{"compound": "tetragonal BaCaZn", "space_group": "I4mm, no. 107", "method": "PET-OMAD-S (machine-learned potential)", "volume [Å³ per atom]": 34.3}
{"compound": "orthorhombic AlO", "space_group": "Immm, no. 71", "method": "MACE-MPA-0 (machine-learned potential)", "volume [Å³ per atom]": 12.5}
{"compound": "Sc2Ni2Se7", "space_group": "Fd-3m", "method": "PBEsol", "volume [Å³ per atom]": 19.8}
{"compound": "tetragonal Cr12Ga2Sn", "space_group": "I4/m, no. 87", "method": "r2SCAN", "volume [Å³ per atom]": 12.2}
{"compound": "rhombohedral KO3I", "space_group": "R3m", "method": "SCAN", "volume [Å³ per atom]": 17.2, "measured": "KO3I (P1): volume 17.78 Å³/atom (diffraction)"}
{"compound": "hexagonal Ca2Zn2SiGe", "space_group": "P-6m2, no. 187", "method": "r2SCAN+D3(BJ)", "volume [Å³ per atom]": 20.8}
{"compound": "triclinic Au2GeBi2", "space_group": "P-1, no. 2", "method": "r2SCAN", "volume [Å³ per atom]": 24.3}
{"compound": "monoclinic V3SeS3", "space_group": "Cm, no. 8", "method": "PBEsol", "volume [Å³ per atom]": 15.3}